Q: What does PET-OMAD-S (machine-learned potential) give for Mg3SeTe2 (P3m1, trigonal)?
A: The elastic constant C44 is 9.82 GPa, the Poisson's ratio (Hill average) is 0.364, the longitudinal speed of sound in a polycrystal is 3.767 km/s, the transverse speed of sound in a polycrystal is 1.743 km/s and the elastic Debye temperature is 186.5 K.

Q: What does MACE-MPA-0 (machine-learned potential) give for IrRuNiAl3 (P3m1)?
A: The elastic constant C44 is 75.76 GPa, the Poisson's ratio (Hill average) is 0.310, the longitudinal speed of sound in a polycrystal is 6.016 km/s, the transverse speed of sound in a polycrystal is 3.157 km/s and the elastic Debye temperature is 444.9 K.

Q: What does PET-MAD-S 1.6+D3(BJ) (machine-learned potential) give for Ga3As2P (P3m1, trigonal)?
A: The elastic constant C44 is 38.45 GPa, the Poisson's ratio (Hill average) is 0.241, the Vickers hardness (empirical estimate) is 6.624 GPa, the longitudinal speed of sound in a polycrystal is 5.069 km/s, the transverse speed of sound in a polycrystal is 2.961 km/s and the elastic Debye temperature is 351.2 K.

Q: What does MACE-MPA-0 (machine-learned potential) give for Cu2In2SnSb (P-4m2, tetragonal)?
A: The elastic constant C44 is 10.17 GPa.

Task: estimate the MACE-MPA-0 (machine-learned potential) result for CoNi2Cu2 (I4/mmm, tetragonal).
Answer: elastic constant C44 109.4 GPa, Poisson's ratio (Hill average) 0.306, longitudinal speed of sound in a polycrystal 5.502 km/s, transverse speed of sound in a polycrystal 2.906 km/s and elastic Debye temperature 430.0 K

Q: What does PET-OMAD-S (machine-learned potential) give for WO3 (P4/nmm, tetragonal)?
A: The elastic constant C44 is 57.97 GPa, the Poisson's ratio (Hill average) is 0.268, the longitudinal speed of sound in a polycrystal is 6.576 km/s, the transverse speed of sound in a polycrystal is 3.700 km/s and the elastic Debye temperature is 509.6 K.
Measurements on WO3 (phase not stated) find a Debye temperature of 380 K (1 to 55 K, calorimetric, heat capacity).

Q: What does DFT (PBE) give for Ga2AlSb3 (P3m1, trigonal)?
A: The elastic constant C44 is 25.36 GPa, the Poisson's ratio (Hill average) is 0.242, the Vickers hardness (empirical estimate) is 4.283 GPa, the longitudinal speed of sound in a polycrystal is 4.132 km/s, the transverse speed of sound in a polycrystal is 2.409 km/s and the elastic Debye temperature is 255.7 K.

Q: What does MACE-MPA-0 (machine-learned potential) give for ordered In0.5Al0.5O (P6_3/mmc, hexagonal)?
A: The elastic constant C44 is 40.90 GPa.

Task: estimate the DFT (PBEsol) result for Ag.
Answer: elastic constant C44 53.24 GPa
In experiments on it, the C44 is 46.1 GPa.

Task: estimate the MEAM (force field) result for FeMn2 (P-3m1, trigonal).
Answer: elastic constant C44 34.69 GPa, Poisson's ratio (Hill average) 0.370, longitudinal speed of sound in a polycrystal 5.215 km/s, transverse speed of sound in a polycrystal 2.371 km/s and elastic Debye temperature 345.4 K

Q: What does PET-OMat-S (machine-learned potential) give for Ti4InAlC2 (P-6m2)?
A: The elastic constant C44 is 87.59 GPa.

Q: What does MACE-MPA-0 (machine-learned potential) give for LuTiTeO6 (P312)?
A: The elastic constant C44 is 82.12 GPa.

Task: estimate the MACE-MPA-0 (machine-learned potential) result for Ga7N3As3P (R3m).
Answer: elastic constant C44 33.16 GPa

Q: What does PET-MAD-S 1.6 (machine-learned potential) give for Cs3Rb2Cl5 (P4/mmm)?
A: The elastic constant C44 is 6.13 GPa.

Task: estimate the PET-OMAD-S (machine-learned potential) result for Ta4BC (I422, tetragonal).
Answer: elastic constant C44 145.1 GPa, Poisson's ratio (Hill average) 0.260, longitudinal speed of sound in a polycrystal 5.351 km/s, transverse speed of sound in a polycrystal 3.047 km/s and elastic Debye temperature 428.7 K

Task: estimate the PET-OMat-S (machine-learned potential) result for TiWRu2 (P4/mmm, tetragonal).
Answer: elastic constant C44 121.0 GPa, Poisson's ratio (Hill average) 0.311, longitudinal speed of sound in a polycrystal 5.683 km/s, transverse speed of sound in a polycrystal 2.976 km/s and elastic Debye temperature 403.8 K